PBE0@PBE predicts that Ga₂AlPAs₂ [I-4m2, no. 119] has a calculated bandgap of 2.71 eV.

HSEsol predicts that Al2PAs [P213] has a calculated Eg^dir of 1.298 eV.

LDA predicts that an ultrathin sheet of Ge₂P₂Te (-2.4% biaxial strain in its plane) has a lowest optical phonon frequency at Γ (imaginary shown as negative) of 15.61 cm-1.

rSCAN predicts that ordered Si₀.₅Ge₀.₅ [Pmma, no. 51] (-3% biaxial strain in the (010) plane, other dimensions held) (remark: without LO-TO splitting) has a top zone-centre optical mode of 531 cm-1. Experiment gives Si0.5Ge0.5 (diamond-type random alloy, Fd-3m) a highest zone-centre phonon of 490 cm⁻¹ (film, 300 K, Raman scattering).

PET-OMat-S (machine-learned potential) predicts that cubic SrTiO₃ (at 7.5 GPa) has a V/N of 11.8 Å3/atom. Measurements on SrTiO3 (Pm-3m) at ambient pressure find a volume of 11.85 Å³/atom (diffraction).

LDA (VWN) predicts that CuCo3 [R-3m] has a magnetic moment per atom of 1.19 μB/atom.

PBE predicts that Ag2In [P63/mmc] has a V/N of 19.8 Å3/atom.

optB88-vdW gives WMo2VTe8 [Pm] an electronic density of states near the Fermi level (within about 0.4 eV) of 0.399 states/eV per atom.

PBE predicts that InGaTe₃ [P6₃/mmc, no. 194] (remark: doubtful) has a C44 of 12.02 GPa and a Hill-averaged Poisson ratio of 0.418.

PET-OMAD-S (machine-learned potential) gives an ultrathin sheet of CdSe a mean 2D Young's modulus of 25.19 N/m.

PBEsol predicts that Zr₂InC MAX phase has a V/N of 17.9 Å3/atom.

LDA predicts that CrSb [Cmcm] has a magnetic moment per atom of 1.30 μB/atom.

PBE gives BaSbCl [Cc] (+1% uniaxial strain along [010]) a largest Ba–ligand distance in the first coordination shell of 3.815 angstrom and an average transverse strain of -0.316 %.

LDA gives Mn₂FePd₃ [Cmmm, no. 65] (remark: doubtful) a density of 10.47 g cm⁻³, a ⟨dNN⟩ of 2.576 angstrom, a lattice parameter a of 3.709 angstrom, a b lattice parameter of 11.30 angstrom, a lattice constant c of 3.671 angstrom and an average nearest-neighbor distance at the 12-coordinate Pd site of 2.628 angstrom.

SCAN gives HgZn₅S₄Se₂ [Cm, no. 8] a calculated bandgap of 1.26 eV.

PBE+U gives NaCu₇O₄ [C2/m, no. 12] (+4.5% shear strain between [010] and [001]) a calculated Eg^dir of 0.950 eV.